Calculated properties

LC-ωPBE gives PtS in P42/mmc (on the r2SCAN structure) a computed band gap of 6.38 eV. When PtS (P42/mmc) is measured, the optical gap is 0.8 eV (tetragonal, B17, polycrystal).
r2SCAN+D4 predicts that Ca4LaO(BO3)3 in Cm has a lattice constant a of 8.125 Å, a lattice constant b of 16.003 Å, a lattice constant c of 3.620 Å and a cell angle β of 101.40 degrees. Experiment gives it a = 8.168, b = 16.081, c = 3.63 Å (X-ray diffraction, on the paper's own axes).
r2SCAN0 gives BaB6 in Pm-3m a volume of 11.0 Å³/atom. Experiment gives it a volume of 11.11 Å³/atom (diffraction).
AM05 predicts that cubic Cu3N (remark: without LO-TO splitting) has a top optical phonon of 671 cm-1. Experiment gives Cu3N (cubic anti-ReO3, Pm-3m) a highest zone-centre phonon of 629.1 cm⁻¹ (film, FTIR reflectivity and transmissivity).
G₀W₀@r2SCAN, plus r2SCAN's shift by spin-orbit coupling gives rock salt RbBr in Fm-3m (r2SCAN+rVV10 optimized structure) a computed least direct gap of 7.25 eV. Experiment gives it a band gap of 7.2 eV (rock salt, mostly low-temperature values).
vdW-DF2 gives body-centered cubic Ag3PO4 an energy of formation of -1.23 eV/atom. In the lab, it shows a formation enthalpy of -1005 kJ/mol (298 K).
r2SCAN+rVV10, corrected for spin-orbit coupling predicts that tetragonal TlSe has a computed least direct gap of 0.66 eV. In experiments on TlSe (I4/mcm), the smallest direct gap is 0.99 eV (in the basal plane, polarised optical measurement).
HSE06+D3 gives LiFePO4 in Pnma (remark: D3 may have made this false) an electronic permittivity of 2.94.
HSE gives delafossite CuAlO2 in R-3m a computed least direct gap of 3.99 eV.
revPBE predicts that antifluorite Mg2Pb has a volume of 28.4 Å³/atom. In the lab, it shows a volume of 26.62 Å³/atom (diffraction).
BEEF-vdW predicts that 413 MAX phase AlTi4N3 has an isotropic shear modulus of 151 GPa, an isotropic Young's modulus of 360 GPa, an isotropic Poisson's ratio of 0.196, an elastic constant C11 of 401 GPa, an elastic constant C12 of 101 GPa and an elastic constant C13 of 103 GPa. Experiment gives it a shear modulus of 127 GPa (polycrystal, under 1 vol% TiN), a Young's modulus of 310 GPa and a Poisson's ratio of 0.22 (polycrystal, 295 K, ultrasonic pulse-echo).
vdW-DF2 predicts that CsTbCdSe3 in Cmcm (remark: 4f levels left out) has a computed band gap of 1.72 eV. As measured, it has a band gap of 2.6 eV (single crystal, (001) face).
PBE+D3 gives hcp Y in P63/mmc a longitudinal speed of sound of 4.09 km/s, a transverse speed of sound of 2.41 km/s and a Debye temperature of 251 K. Measurements on it find a longitudinal speed of sound of 4.3 km/s, a transverse speed of sound of 2.42 km/s (α) and a Debye temperature of 219 K (hcp, 298 K, diffraction, X-ray Debye-Waller factors).
r²SCAN gives Fe2As in P4/nmm a cohesive energy of 4.09 eV per atom.
RPA predicts that Ni3P in I-4 (on the r2SCAN structure) has an energy of formation of -0.36 eV/atom. Experimentally, it has a formation enthalpy of -52.57 kcal/mol, or -0.5699 eV/atom (298 K).
rVV10 predicts that A15 Cr3Ga has a volume of 12.3 Å³/atom. When Cr3Ga (Pm-3n) is measured, the volume is 12.58 Å³/atom (diffraction).
r2SCAN+D4 gives EuBiW2O9 in Pnma a spin moment of Eu of 5.92 μB.
HSE06+D3 predicts that wurtzite ZnO has an elastic constant C33 of 222 GPa, an elastic constant C44 of 40.8 GPa and an elastic constant C66 of 42.9 GPa. Experiment gives ZnO (P63mc) a C33 of 210.9 GPa (zincite, single crystal, 298 K), a C44 of 42.47 GPa (hexagonal, single crystal, 298 K) and a C66 of 44.3 GPa (hexagonal, class 6mm).
RPBE gives La3Ni in Pnma a lattice constant a of 7.277 Å, a lattice constant b of 10.414 Å and a lattice constant c of 6.707 Å.
revTPSS gives Ba2HgS5 in Pnma a volume of 27.9 Å³/atom. As measured, it has a volume of 27.67 Å³/atom (293 K, diffraction).
HSEsol gives orthorhombic perovskite NaMgF3 a computed least direct gap of 9.35 eV.
r2SCAN0 predicts that antifluorite Na2Te has a volume of 32.0 Å³/atom. In experiments on it, the volume is 32.60 Å³/atom (diffraction).
AM05 gives hauerite (MnS2) a volume of 13.3 Å³/atom. When MnS2 (Pa-3) is measured, the volume is 18.76 Å³/atom (diffraction).
PBE+U predicts that β-Mo2N has a lattice constant a of 4.654 Å and a lattice constant c of 7.951 Å. Experimentally, it has a = 4.2, c = 8 Å (diffraction).